Crystal	Space group	Case	Theory	Remark	Result	experimental value
Mn₂FeC₆As₆	P-31m, No. 162	-	PBEsol	-	net magnetic moment μ 0.67 μ_B/atom	-
CsCuS	Cmcm, No. 63	-	HSE06	-	average volume per atom 39.2 Å3/atom	-
wurtzite BP	P63mc	+0.75% biaxial strain in the (11-20) plane	HSE06	-	relative change in the (11-20) interplanar spacing -0.143 %	-
MgLa₃Y₂	P4/mmm, No. 123	under uniaxial strain of -0.75% in the [110] direction	OFR2	-	density of states N(E) averaged over approximately EF ± 0.2 eV 1.474 states/eV per atom; strain energy per atom 0.172 meV/atom; uniaxial stress (tension positive) -0.184 GPa	-
Sr2HfSnO6	C2/m	-	r²SCAN+D3(BJ)-ATM	without LO-TO splitting	highest Γ-point phonon frequency 806 cm^-1	-
Rb₂NaLiZn₂Se₄	C222, No. 21	-	HSE06	-	computed Eg 2.55 eV	-
ZrV₄W	F-43m, No. 216	P = 9 GPa	HISS	-	computed Eg 0.00 eV	-
K2O	Pnma	-	HSE06	-	computed Eg 3.62 eV	-
ZrNbN2	Pmma	-	r²SCAN	-	dimensionless electron–phonon coupling λel-ph 0.553; electron mean free path at room temperature 4.134 nm	-
GaAlB2Sb4	Cm	-	r²SCAN	-	unit-cell edge length a 13.27 angstrom; b-axis lattice constant 3.999 angstrom; c 7.092 angstrom; mass per unit volume 5.413 g cm⁻³; average distance from each atom to its closest neighbor 2.383 angstrom; conventional unit-cell parameter β 99.37 deg	-
Y₃Zr	Pm-3m, No. 221	-	r²SCAN	-	mass per unit volume 4.982 g cm⁻³; average distance from each atom to its closest neighbor 3.481 angstrom; unit-cell edge length a 4.923 angstrom; average nearest-neighbor distance at the 12-coordinate Y site 3.481 angstrom	-
Be₂SnSiP₄	I-4, No. 82	-	HSE06	-	computed Eg 1.63 eV	-
AsSCl	P3m1, No. 156	lattice fixed to that of SbSCl	rVV10	-	computed minimum direct band gap 1.308 eV	-
RbLi₂CuSe₂	I4mm, No. 107	-	r²SCAN	-	average volume per atom 24.6 Å3/atom	-
Al₃GaN₂AsSb	Pmm2, No. 25	-	r²SCAN	-	mass per unit volume 4.331 g cm⁻³; average distance from each atom to its closest neighbor 2.128 angstrom; unit-cell edge length a 3.163 angstrom; b-axis lattice constant 8.290 angstrom; c 5.488 angstrom; mean bond length at the Al site for 2-fold coordination 1.843 angstrom	-
Hf2PtS4Se2	P3m1	-	rVV10	-	ΔHf -1.19 eV per atom	-
ScTaP	P4/nmm	-	PBEsol	-	ΔHf -0.99 eV per atom	-
EuNiZnAl₂	I4mm, No. 107	-	PET-OMat-S (machine-learned potential)	-	G_Hill 32.13 GPa; E_Hill 83.99 GPa; elastic stiffness constant C11 104.5 GPa; elastic stiffness constant C12 50.77 GPa; elastic stiffness constant C13 60.12 GPa; elastic stiffness constant C33 102.5 GPa	-
stannite Cu₂CdSnTe₄	-	under uniaxial strain of +0.8% in the [001] direction	r²SCAN	doubtful: the gap is so narrow that the bands may be crossed or inverted	computed minimum direct band gap 0.143 eV	-
GeSi7	P3m1	-0.5% biaxial strain in the (10-10) plane	OFR2	-	computed minimum direct band gap 0.984 eV	-
Sr2CaS3	P-3m1	-	MACE-MPA-0+D3(BJ) (machine-learned potential)	-	average volume per atom 25.4 Å3/atom	-
CoIrGe2	Pmn21	+2% uniaxial strain along [010]	PBEsol	-	average volume per atom 14.2 Å3/atom	-
PdO2	R-3m	on the lattice of NiO2	HSE06+D3	-	computed Eg 3.04 eV	-
AlSiS	R-3m, No. 166	-	r²SCAN+D3(BJ)	without LO-TO splitting	highest Γ-point phonon frequency 531 cm^-1	-
YSc₄InN₆	Pmmm, No. 47	-	r²SCAN	-	me* 0.34 m_e	-
MgRh₂NiC	P4/mmm, No. 123	-	WC	-	computed Eg 0.00 eV	-
Heusler LiAg₂In	Fm-3m, No. 225	-	AM05	-	average volume per atom 17.4 Å3/atom	volume = 17.72 Å³/atom (diffraction)
ordered Mg₀.₅Hg₀.₅Te	I-42d, No. 122	-	PBEsol	-	average volume per atom 33.9 Å3/atom	-
ZrTi3N4O2	Cm	-	PBEsol	-	ΔHf -2.04 eV per atom	-
Zr₄Co₄ZnAg	C2/m, No. 12	-	HSE06	doubtful: the cells may be in different spin or electronic states, so their differences needn't come from the stated change	average volume per atom 15.9 Å3/atom	-
LiBiW2O8	I-4	-	MACE-MPA-0 (machine-learned potential)	without LO-TO splitting	highest Γ-point phonon frequency 854 cm^-1	-
Cs₂ZnF₄	I4/mmm, No. 139	-	r²SCAN	doubtful	hole effective mass mh* harmonically averaged over directions 4.848 m_e	-